Simulation summary

ZnSc₄P₄S [R3m, #160] by MACE-MPA-0 (machine-learned potential) → atomic volume 25.3 Å3/atom
CdBe3S3Se [Pmm2], +3% uniaxial strain along [100] by DFT-LDA → atomic volume 16.9 Å3/atom
Ti2HfRh3 [P4/mmm] by DFT (PBEsol) → atomic volume 15.2 Å3/atom
Ti3Ir [Immm] by r2SCAN meta-GGA → atomic volume 15.6 Å3/atom [measured: Ti3Ir (Pm-3n): volume 15.71 Å³/atom (diffraction)]
ordered PbCdS₁.₅Te₀.₅ [Pm, #6], +4.5% [010] uniaxial strain by optB88-vdW → atomic volume 30.8 Å3/atom
BN (boron nitride) [F-43m, #216], +1.2% [111] uniaxial strain by DFT-LDA → atomic volume 5.8 Å3/atom [measured: unstrained BN (F-43m): volume 5.91 Å³/atom (diffraction)]
TaMoB₂ [Amm2, #38] by HSE06 hybrid DFT → atomic volume 10.7 Å3/atom
Pt₂CuB [P-3m1, #164] by HSE12s (remark: doubtful: it relaxed to a cell whose proportions differ from the given one's by over 8%) → atomic volume 13.1 Å3/atom
Ti₂CoIr₃ [R-3m, #166] by DFT (PBEsol) → atomic volume 14.5 Å3/atom
ordered Hg₀.₂₅Cd₀.₇₅Se₀.₅Te₀.₅ [Cmm2, #35] by r2SCAN meta-GGA → atomic volume 32.1 Å3/atom
ScCoIr₂B₂ [Cccm, #66], under biaxial strain of -2% in the (010) plane by DFT (PBEsol) → atomic volume 11.6 Å3/atom
Mg₄NbSO₄ [I4/m, #87] by MACE-MPA-0 (machine-learned potential) → atomic volume 11.6 Å3/atom